Calculated properties

compound & space group & system & functional & remark & result & measured \\
\hline
hexagonal GaCoU & No. 189 & - & GAM & doubtful & ΔE$_{f}$ -0.49 eV per atom & - \\
NiAgAl2 & Fm-3m & - & SCAN & - & atomic volume 13.5 A^3/atom & - \\
cubic PdRb$_{2}$H$_{6}$ & No. 225 & -1% (001) biaxial strain & mBJ & doubtful & m$_{e}$* 1.09 m0 & - \\
Mg2NiSe4 & Imma & - & BEEF-vdW & - & DOS within ~0.4 eV of E$_{F}$ 0.548 states/eV per atom & - \\
triclinic Ni$_{3}$As$_{2}$O$_{8}$ & No. 2 & - & hybrid DFT (HSE06) & - & density 4.857 g/cm³; mean nearest-neighbour (NN) spacing 1.745 Å; unit-cell edge length a 4.977 Å; lattice constant b 5.409 Å; lattice constant c 6.601 Å; avg. NN distance at the Ni site (4 neighbors) 1.990 Å & Ni3As2O8 (xanthiosite, P21/c): density 5.47 g/cm³ \\
triclinic C$_{4}$H$_{12}$I$_{4}$N$_{2}$ & No. 2 & under 9 GPa & GW (G0W0 from r2SCAN) & - & calculated bandgap energy 3.06 eV & - \\
Ti3Al & P63/mmc & +1% biaxial strain in the (11-20) plane & r2SCAN+D3(BJ)-ATM & - & atomic volume 16.5 A^3/atom & unstrained Ti3Al (P63/mmc): volume 16.72 Å³/atom (300 K, diffraction) \\
monoclinic NbTaSe$_{5}$ & No. 12 & - & DFT (PBEsol) & - & ΔE$_{f}$ -0.38 eV per atom & - \\
orthorhombic Nb$_{2}$TaP$_{3}$ & No. 71 & under 3 GPa & DFT (PBEsol) & - & atomic volume 15.6 A^3/atom & - \\
infinite-layer NiGdO$_{2}$ & - & - & MACE-MPA-0 (machine-learned potential) & - & frequency of the lowest Γ-point optical mode (negative values denote imaginary frequencies) 56.91 cm⁻¹ & - \\
D022 GaMn$_{3}$ & - & - & DFT (r2SCAN) & not the ground state & DOS within ~0.2 eV of E$_{F}$ 0.494 states/eV per atom; avg. Fermi velocity v$_{F}$ 2.783 10⁵ m/s; spin polarization ratio near the Fermi energy -36.72 %; maximum site-projected spin moment 3.212 μ_B & ordered moment 3.29 μB (D0_22, for Mn, 2b site, total magnitude, tilted 21 deg from c-axis, neutron diffraction) \\
tetragonal Hf$_{3}$Ba$_{4}$O$_{10}$ & No. 139 & - & MACE-MPA-0 (machine-learned potential) & - & atomic volume 15.8 A^3/atom & - \\
tetragonal InCd$_{2}$AgSe$_{4}$ & No. 121 & - & HSE12s & - & calculated bandgap energy 1.32 eV & - \\
Hf2CrMn & Fm-3m & -1% uniaxial strain along [111] & MACE-MPA-0 (machine-learned potential) & - & strain energy per atom 0.673 meV per atom; uniaxial stress (+ tensile, − compressive) -1.335 GPa & - \\
orthorhombic PtLa$_{4}$O$_{8}$ & No. 65 & - & PET-OMAD-S (machine-learned potential) & - & frequency of the lowest Γ-point optical mode (negative values denote imaginary frequencies) -138.5 cm⁻¹ & - \\
Ba2UP2O10 & C2/m & - & HISS & - & calculated min. direct gap 5.589 eV & - \\
Cu2ZnGeTe4 & I-4 & at 1.5 GPa & DFT (r2SCAN) & doubtful: the gap is so narrow that the bands may be crossed or inverted & calculated min. direct gap 0.249 eV & - \\
rhombohedral ReCsCl$_{6}$ & No. 166 & - & DFT (PBEsol) & - & DOS within ~0.2 eV of E$_{F}$ 0.607 states/eV per atom; spin polarization ratio near the Fermi energy 99.82 %; maximum site-projected spin moment 1.101 μ_B & - \\
trigonal PdCo$_{2}$Ni & No. 156 & - & DFT (PBEsol) & doubtful & magnetocrystalline anisotropy energy (positive for an easy axis) 0.090 meV per atom; uniaxial magnetocrystalline anisotropy constant K$_{u}$ (positive for easy axis) 1.244 MJ/m³ & - \\
tetragonal Ru$_{5}$Co$_{4}$ & No. 139 & under uniaxial strain of +1% in the [110] direction & DFT (r2SCAN) & - & unit-cell edge length a 7.739 Å; lattice constant c 3.651 Å; density 11.26 g/cm³; mean nearest-neighbour (NN) spacing 2.544 Å; shortest Co–neighbor distance in the first coordination shell 2.537 Å; maximum first-shell Co–neighbour separation r$_{max}$ 2.601 Å & - \\
tetragonal Co$_{8}$Fe & No. 139 & under uniaxial strain of +1% in the [110] direction & DFT (r2SCAN) & - & DOS within ~0.2 eV of E$_{F}$ 0.675 states/eV per atom; spin polarization ratio near the Fermi energy -62.43 %; maximum site-projected spin moment 2.874 μ_B & - \\
hexagonal Zr$_{4}$ZnC$_{2}$Bi & No. 187 & -2% (10$\bar{1}$0) biaxial strain & DFT (r2SCAN) & - & atomic volume 17.5 A^3/atom & - \\
hexagonal NbGaCN & No. 187 & - & DFT (PBEsol) & - & DOS within ~0.2 eV of E$_{F}$ 0.548 states/eV per atom & - \\
kawazulite (Bi$_{2}$Te$_{2}$Se) & - & under uniaxial strain of +4.5% in the [11$\bar{2}$0] direction & HSE06+D3 & - & calculated min. direct gap 0.381 eV; strain energy per atom 11.95 meV per atom; uniaxial stress (+ tensile, − compressive) 2.502 GPa & Bi2Te2Se (R-3m): band gap 0.3 eV (n-type) \\
Li6PSe5Cl & F-43m & - & SevenNet-0 (machine-learned potential) & without LO-TO splitting & maximum zone-center phonon frequency (no LO-TO splitting) 421 cm⁻¹ & - \\
MgSc2Fe & P4/mmm & -1% biaxial strain in the (001) plane & SevenNet-0 (machine-learned potential) & without LO-TO splitting & maximum zone-center phonon frequency (no LO-TO splitting) 191 cm⁻¹ & - \\
triclinic C$_{6}$H$_{17}$AsN$_{2}$O$_{5}$ & No. 2 & - & MACE-MPA-0+D3(BJ) (machine-learned potential) & - & atomic volume 8.7 A^3/atom & volume 8.40 Å³/atom (120 K, diffraction) \\
trigonal ZrHf$_{3}$S$_{7}$Se & No. 156 & - & r2SCAN+D3(BJ) & - & hole effective mass (harmonic mean over directions) 0.333 m0; median energy of optical transitions 4.708 eV & - \\
rhombohedral Zn$_{3}$MgSTe$_{3}$ & No. 160 & - & TPSSh & - & calculated bandgap energy 1.46 eV & - \\
trigonal Pt$_{2}$TiS$_{2}$Se$_{4}$ & No. 156 & under 1 GPa & rev-vdW-DF2 & - & DOS within ~0.2 eV of E$_{F}$ 0.261 states/eV per atom & - \\
orthorhombic C$_{5}$H$_{7}$Cl$_{2}$N$_{5}$ & No. 62 & - & rVV10 & - & ΔE$_{f}$ -0.29 eV per atom & - \\
rhombohedral MnTeS$_{2}$ & No. 166 & - & PBEsol+DMFT & - & largest persistent d-electron local moment in the paramagnet 2.341 μ_B; highest instantaneous on-site magnetic moment of the d electrons 2.766 μ_B & - \\